Computed values

According to PET-OMat-S (machine-learned potential), CaCu5 [No. 191] (+1% biaxial strain in the (11-20) plane) has a cell volume per atom of 15.3 Å³/atom.

At the DFT-PBEsol level, CaF2-type PtAl2 shows a cell volume per atom of 17.2 Å³/atom. When it is measured, the volume is 17.20 Å³/atom (diffraction).

According to DFT-PBE, Na4TeO5 [No. 2] (at 8 GPa) has a length of lattice vector a of 5.586 Å, a lattice parameter b of 5.564 Å, a lattice parameter c of 8.374 Å, a crystallographic density Dx of 4.326 g/cc, an avg. NN distance rNN of 2.072 Å and a min. O–1NN distance of 1.908 Å. Experimentally, Na4TeO5 (P-1) has a = 5.563, b = 5.714, c = 8.462 Å (on the paper's own axes).

At the PET-MAD-S 1.6 (machine-learned potential) level, ZrPtGe2 [Pmn21] shows a cell volume per atom of 18.0 Å³/atom.